DFT results

compound & space group & system & method & volume [Å³ per atom] & lab value \\
\hline
C54 TiGe$_{2}$ & - & +1% isotropic strain within the (001) plane & PET-MAD-S 1.6 (machine-learned potential) & 16.2 & unstrained TiGe2 (Fddd): volume = 15.97 Å³/atom (diffraction) \\
Li$_{3}$PS$_{4}$ & P-43m, no. 215 & - & revTPSS & 26.6 & - \\
Al$_{4}$Si & I4/m, no. 87 & - & DFT (LDA) & 15.2 & - \\
rhombohedral GeTe & - & pressure: 0.5 GPa & TPSS & 26.3 & GeTe (Fm-3m) at ambient pressure: volume = 27.16 Å³/atom (diffraction) \\
ordered Ca$_{0.5}$Sr$_{0.5}$I$_{0.5}$Cl$_{1.5}$ & R3m, no. 160 & - & DFT-r2SCAN & 31.7 & - \\
Ag$_{2}$CuSr$_{3}$As$_{3}$ & R32, no. 155 & pressure: 6 GPa & DFT-PBEsol & 21.6 & - \\
Ge5Si2C & P3m1 & - & DFT (LDA) & 18.9 & - \\
chalcopyrite ZnSiSb$_{2}$ & - & - & DFT (LDA) & 26.6 & - \\
Mg4ZnO5 & I4/m & +1% biaxial strain in the (100) plane & PET-MAD-S 1.6 (machine-learned potential) & 9.5 & - \\
AlMg$_{4}$ & I4/m, no. 87 & - & PET-MAD-S 1.6 (machine-learned potential) & 21.1 & - \\
InZn$_{2}$Sr & F-43m, no. 216 & - & DFT-HSE06 & 23.6 & - \\
Ti$_{2}$S$_{3}$ & Immm, no. 71 & - & DFT-HSE06 & 17.0 & - \\
In$_{3}$Sc$_{2}$YSe$_{6}$ & C2/m, no. 12 & - & DFT-PBEsol & 25.2 & - \\
ordered Si$_{0.5}$Sn$_{0.5}$ & P-6m2, no. 187 & pressure: 0.5 GPa & r²SCAN+D3(BJ) & 26.6 & - \\
RhFeBaP$_{2}$ & I-4m2, no. 119 & - & MACE-MPA-0 (machine-learned potential) & 19.3 & - \\
RuNb$_{5}$ & P4/mmm, no. 123 & +1.6% uniaxial strain parallel to [100] & DFT-r2SCAN & 17.3 & - \\
Bi$_{4}$P$_{2}$Se$_{3}$ & P-3m1, no. 164 & - & DFT (LDA) & 25.7 & - \\
ScZrY$_{2}$P$_{2}$ & Immm, no. 71 & -0.8% isotropic strain within the (001) plane & DFT-PBEsol & 19.8 & - \\
Mo$_{2}$Ti$_{3}$ & R-3m, no. 166 & - & r²SCAN+SOC & 16.2 & - \\
ordered Mg$_{0.25}$Cd$_{0.5}$Hg$_{0.25}$S & Pm, no. 6 & - & DFT-r2SCAN & 24.8 & - \\
WTi$_{2}$ & I4/mmm, no. 139 & - & DFT-HSE06 & 16.7 & - \\
Al$_{4}$Ga$_{2}$P$_{5}$As & P3m1, no. 156 & - & SevenNet-0 (machine-learned potential) & 21.3 & - \\
half-Heusler AlLiGe & - & - & PET-MAD-S 1.6 (machine-learned potential) & 17.7 & volume = 17.81 Å³/atom (293 K, diffraction) \\
ZnBaO$_{2}$ & Cmcm, no. 63 & - & DFT-HSE06 & 15.5 & ZnBaO2 (P3121): volume = 16.84 Å³/atom (diffraction) \\